Simulation summary

GeTe (germanium telluride), two-dimensional structure, in-plane ε<sub>xx</sub> = ε<sub>yy</sub> = -1% / r2SCAN / ionisation energy 4.17 eV
ordered InP<sub>0.25</sub>Sb<sub>0.75</sub> [Pmm2, orthorhombic] / PBE / mean atomic volume 34.1 Å3/atom
matlockite-type BaFCl / PBEsol / lowest Γ-point phonon frequency excluding acoustic modes (imaginary reported as negative) 80.44 cm-1
cristobalite-like boron arsenate, +3% strain applied along the [110] axis / PBE / lowest Γ-point phonon frequency excluding acoustic modes (imaginary reported as negative) 190.2 cm-1
ordered W<sub>0.5</sub>Mo<sub>0.5</sub>O<sub>3</sub> [Pm, monoclinic] / rev-vdW-DF2 / shortest bond length from W to its first coordination sphere 1.713 Å / first-shell W bond distance (max.) 2.037 Å
tetragonal SrSnO3 [I4/mcm] / AM05 / calculated bandgap energy 1.67 eV [experiment: SrSnO3 (Pnma): band gap = 3.9 eV (powder, 295 K, UV-Vis-NIR reflectance)]
CoGa<sub>2</sub>O<sub>4</sub> (cobalt gallate) [Fd-3m, cubic], -1% strain applied along the [110] axis / SevenNet-0+D3(BJ) (machine-learned potential) / mean atomic volume 10.6 Å3/atom
ordered MgSe<sub>0.75</sub>Te<sub>0.25</sub> [Cm, monoclinic], ε<sub>biax</sub> = -3% in the (001) plane / PBEsol / calculated bandgap energy 1.81 eV
HfZrGe2O8 [Pm] / MACE-MPA-0 (machine-learned potential) / mean atomic volume 11.3 Å3/atom
HfLu [P-6m2, hexagonal] / PBE / crystal density 11.67 g cm⁻³ / ⟨d<sub>NN</sub>⟩ 3.248 Å / lattice parameter a 3.331 Å / cell length c 5.234 Å / average distance from the Lu site to its 12 nearest neighbors 3.290 Å
CdSnAs<sub>2</sub> (cadmium tin arsenide) [P3m1, trigonal], 2 GPa / PBE+D3 / mean atomic volume 27.8 Å3/atom
FePd2PtNi4 [P4mm], +0.75% uniaxial strain along [001] / r2SCAN / mean atomic volume 12.6 Å3/atom